Computed values

Formula, Space group, System, Method, Result, measured
ScAuOSe, P21, -, GGA-PBEsol, unit-cell parameter a 5.426 Å; lattice parameter b 5.416 Å; c-axis lattice parameter 10.53 Å, -
MnPt5As, P4/mmm, -, GGA-PBEsol, unit-cell parameter a 3.922 Å; c-axis lattice parameter 7.044 Å; theoretical density 16.93 g/cm3; average distance from each atom to its closest neighbor 2.589 Å; average distance between As and its 8 nearest neighbours 2.522 Å, "a = 3.931, c = 7.092 Å (tetragonal MgPt5As-type, 300 K, single crystal X-ray diffraction)"
Ag2SnBiTe4, P2/m, "W substituting for Bi, 1 in 4", r²SCAN, unit-cell parameter a 7.395 Å; lattice parameter b 4.340 Å; c-axis lattice parameter 7.491 Å, -
Co2NiAg, P4/mmm, "Pd_{Ni}, site fraction 1/8", GGA-PBEsol, unit-cell parameter a 3.600 Å; c-axis lattice parameter 3.753 Å; mean dopant–neighbour distance over the 12 closest atoms 2.634 Å; change in average atomic volume 1.328 %, -
Zr2TiVS8, P2/m, "Cl substituting for S (site 4 of 4), 1 in 16", r²SCAN+D3(BJ), unit-cell parameter a 6.162 Å; lattice parameter b 3.555 Å; c-axis lattice parameter 11.49 Å; mean dopant–neighbour distance over the 3 closest atoms 2.597 Å; change in average atomic volume 2.222 %, -
SrPd4Bi2, I4/mcm, "Au_{Pd}, x_Au = 6.25%", r²SCAN, unit-cell parameter a 8.391 Å; c-axis lattice parameter 8.761 Å; mean dopant–neighbour distance over the 11 closest atoms 3.039 Å; change in average atomic volume 1.001 %, -
Sn2GeSi9, Pmm2, "Al_{Si} (site 4 of 9), site fraction 1/36", r²SCAN, unit-cell parameter a 3.998 Å; lattice parameter b 3.982 Å; c-axis lattice parameter 17.09 Å; mean dopant–neighbour distance over the 4 closest atoms 2.449 Å; change in average atomic volume 0.545 %, -
Pd2CuAl4, P4/mmm, "Ga substituting for Al, 1 in 16", r²SCAN, unit-cell parameter a 4.217 Å; c-axis lattice parameter 5.949 Å; mean dopant–neighbour distance over the 12 closest atoms 2.793 Å; change in average atomic volume 0.046 %, -
YRh4Ge2, P42/mnm, "Cu_{Rh}, site fraction 1/16", r²SCAN, unit-cell parameter a 7.657 Å; c-axis lattice parameter 3.837 Å; mean dopant–neighbour distance over the 9 closest atoms 2.643 Å; change in average atomic volume -0.337 %, -
V3S4 (trivanadium tetrasulfide), P63/m, "Te_{S} (4-fold site), site fraction 1/16", r²SCAN, unit-cell parameter a 9.194 Å; c-axis lattice parameter 3.251 Å; mean dopant–neighbour distance over the 4 closest atoms 2.694 Å; change in average atomic volume 1.690 %, -
W3RhB3, Cmcm, -, r²SCAN, unit-cell parameter a 3.193 Å; lattice parameter b 8.637 Å; c-axis lattice parameter 11.08 Å, -
FeCo4Ni2, R3m, -, GGA-PBEsol, unit-cell parameter a 2.453 Å; c-axis lattice parameter 42.34 Å; theoretical density 9.237 g/cm3; average distance from each atom to its closest neighbor 2.447 Å; smallest interatomic separation 2.431 Å, -
Ga2Al2As3Sb, Cm, "Si_{Sb} (site 2 of 2), site fraction 1/6", r²SCAN, unit-cell parameter a 7.039 Å; lattice parameter b 4.065 Å; c-axis lattice parameter 26.91 Å; mean dopant–neighbour distance over the 4 closest atoms 2.392 Å; change in average atomic volume -1.312 %, -
Ru2Ir2Co5Pt, C2/m, -, GGA-PBEsol, unit-cell parameter a 8.417 Å; lattice parameter b 2.617 Å; c-axis lattice parameter 11.41 Å; theoretical density 14.49 g/cm3; average distance from each atom to its closest neighbor 2.550 Å; cell angle beta (conventional cell) 101.0 degrees, -
TiSi2, P3212, "Nb substituting for Ti, 1 in 9", r²SCAN, unit-cell parameter a 4.718 Å; c-axis lattice parameter 6.561 Å; mean dopant–neighbour distance over the 10 closest atoms 2.688 Å; change in average atomic volume 0.494 %, -
ErZn, -, "(110)-oriented film, ca. 7 Å thick", GGA-PBEsol, unit-cell parameter a 3.506 Å; lattice parameter b 4.958 Å; average distance from each atom to its closest neighbor 2.990 Å; thickness excluding van der Waals radii 4.967 Å, -